Calculated properties

When TbRu3B2 (P6/mmm) is calculated with r²SCAN, the shear modulus is 112 GPa and the Young's modulus is 290 GPa. Experimentally, Nb3B4 (Immm) has a work function of 3.89 eV (298 K). When a (001) slab of orthorhombic Nb$_{3}$B$_{4}$ (No. 71) is calculated with r²SCAN, the work function is 3.9 eV. Experiment gives InGaS3 (P61) a band gap of 2.73 eV (imaging spectroscopic ellipsometry). We ran HSE on InGaS3 (Cmc21) and found that its computed band gap is 2.6 eV. When a (101) slab of chalcopyrite copper aluminum disulfide is calculated with r2SCAN+rVV10, the semilocal electron affinity is 3.38 eV and the semilocal ionisation energy is 5.60 eV. We ran r²SCAN on 6H-perovskite Ba$_{3}$CaRu$_{2}$O$_{9}$ and found that its formation energy is -2.4 eV per atom. When rhombohedral Zr$_{35}$Ti$_{36}$MnAl$_{36}$ (No. 166) is calculated with GGA-PBEsol, the volume is 18 Å³ per atom. We ran r2SCAN+rVV10 on HgH10C6O2 (P21/c) and found that its density is 2.93 g/cm³, its energy above competing phases is 182 meV/atom and its cohesive energy is 4.26 eV/atom. When cubic Er$_{3}$Cu$_{3}$Sb$_{4}$ (No. 220) (temperature: 300, doping: 20) is calculated with r²SCAN (remark: 4f levels left out), the complexity factor with 10²⁰ electrons per cm³ at 300 K is 1.4, the ratio of the best axis's peak power factor with electrons at 300 K to the worst axis's at that doping is 1.0, the complexity factor with 10²⁰ holes per cm³ at 300 K is 2.4 and the ratio of the best axis's peak power factor with holes at 300 K to the worst axis's at that doping is 1.0. We ran r2SCAN+rVV10 on triclinic Cd$_{8}$Zn$_{3}$IrTe$_{12}$ (No. 1) and found that its formation energy is -0.4 eV per atom. We ran r2SCAN+rVV10 on hexagonal LiLaAs (No. 187) and found that its magnetic moment is 0.3 μB per atom. When a (111) slab of Cu3Au-type Pt$_{3}$Zn is calculated with r²SCAN, the work function is 5.2 eV. We ran r²SCAN on a (10-10) slab of hexagonal ordered HfAs$_{0.5}$P$_{0.5}$ (No. 194) (remark: on (10−10), with the saddle 0.20 eV below the gas) and found that its barrier to splitting gaseous NH3 in r2SCAN is 0.00 eV.